## LiH4WNS4 (I-4)
rVV10 results
lowest optical phonon at the zone centre (negative if imaginary): -177.9 cm⁻¹

## FS2Ta (Imma)
r2SCAN+rVV10 results
density of states within about 0.2 eV of the Fermi level: 0.136 states/eV per atom

## MoP2 (Cmc2_1), ε_biax = -2% in the (100) plane
r2SCAN meta-GGA results
lowest optical phonon at the zone centre (negative if imaginary): 223.8 cm⁻¹

## I4MgV (R-3m)
r2SCAN+rVV10 results
remark: doubtful: it includes the strain energy of another functional's geometry
formation energy: -1.31 eV per atom

## Al4CuSi (R-3m)
r2SCAN meta-GGA results
formation energy: -0.05 eV per atom

## RhAl3 (Pm-3n)
DFT (PBEsol) results
transverse speed of sound in a polycrystal: 4.218 km/s
elastic Debye temperature: 571.5 K

## Au2Pd3Zr (Cmmm), +2% (001) biaxial strain, out-of-plane dimension fixed
HSE06 hybrid DFT results
remark: without LO-TO splitting
highest zone-center phonon: 179 cm⁻¹

## ordered Sn0.125Ge0.625Si0.25 (Cmm2)
GFN1-xTB (tight binding) results
volume: 24.6 Å³ per atom

## Ba2In4O9Sr (R32)
MGGAC results
electron effective mass: 0.30 electron masses

## HfSn3O8 (P-4m2), -0.5% uniaxial strain along [001]
WC results
calculated smallest direct gap: 2.461 eV

## ordered Hf0.5Ti0.5Ni3 (Cmmm)
SevenNet-0 (machine-learned potential) results
volume: 12.4 Å³ per atom

## AlAsS4 (I-4)
HSE06 hybrid DFT results
calculated band gap: 2.83 eV

## PtSiTi (F-43m)
PBEsol+DMFT results
largest lasting moment of a d shell in the paramagnet: 0.042 μB
largest instantaneous moment of a d shell: 1.573 μB

## BeZnB (F-43m)
DFT (PBEsol) results
volume: 9.9 Å³ per atom

## RuTeZr (F-43m), under uniaxial strain of +1.6% in the [111] direction
revTPSS results
calculated smallest direct gap: 1.167 eV

## K2LaTe4Y (P2/m)
r2SCAN meta-GGA results
mean electronic relative permittivity: 5.693
long-wavelength refractive index (mean over directions): 2.386

## chalcopyrite-ordered In0.5Ga0.5As
r2SCAN+SOC results
formation energy: -0.42 eV per atom

## CdIn6W3Zn2 (Fmmm)
HSE06 hybrid DFT results
formation energy: 0.43 eV per atom

## As2Ga2InN (Imm2)
vdW-DF-C09 results
calculated band gap: 0.00 eV

## CoPd3Si8 (Pm-3m)
r2SCAN meta-GGA results
lowest optical phonon at the zone centre (negative if imaginary): 105.6 cm⁻¹

## AgBiNa2 (Cmcm)
r2SCAN meta-GGA results
volume: 27.4 Å³ per atom

## BaRhGeSi2 (I4mm)
PET-OMat-S (machine-learned potential) results
elastic constant C44: 46.37 GPa
Poisson's ratio (Hill average): 0.335
longitudinal speed of sound in a polycrystal: 4.418 km/s
transverse speed of sound in a polycrystal: 2.200 km/s
elastic Debye temperature: 269.2 K

## Ca2Al2O5 (Ima2)
r2SCAN meta-GGA results
lattice constant a: 14.37 Å
lattice constant b: 5.404 Å
lattice constant c: 5.228 Å
density: 3.502 g/cm³
mean distance to the nearest neighbour: 1.922 Å
lab value: a = 14.469 Å (powder, Rietveld refinement, on the paper's own axes), density = 3.481 g/cm³ (X-ray density)

## rocksalt AsGa (Fm-3m)
DFT (PBEsol) results
remark: without LO-TO splitting
highest zone-center phonon: 127 cm⁻¹
lab value: AsGa (F-43m): highest zone-centre phonon = 269 cm⁻¹ (far-infrared ellipsometry)

## TiSi2C3 (P3m1), -2% uniaxial strain along [0001]
B3PW91 results
calculated band gap: 2.50 eV

## AgAlMg2Se4 (I-42m), ε_biax = +2.4% in the (001) plane
HISS results
volume: 25.7 Å³ per atom

## Ga2Mg2S3Te2 (P-3m1)
PBEsol+D3 results
hole mass (harmonic mean over directions): 0.271 m_e

## MoSTe (F-43m)
DFT (PBEsol) results
density of states within about 0.4 eV of the Fermi level: 0.648 states/eV per atom

## Fe2HfMn2Si4Zr (C222)
HSE06 hybrid DFT results
magnetic moment: 1.17 μB per atom

## As2Ga4InSb3 (R3m)
DFT (PBEsol) results
remark: without LO-TO splitting
highest zone-center phonon: 245 cm⁻¹

## ScZn3InO6 (R3m)
PBE0 results
calculated smallest direct gap: 3.741 eV

## Al2As3B (Imm2)
HSE03 results
volume: 19.5 Å³ per atom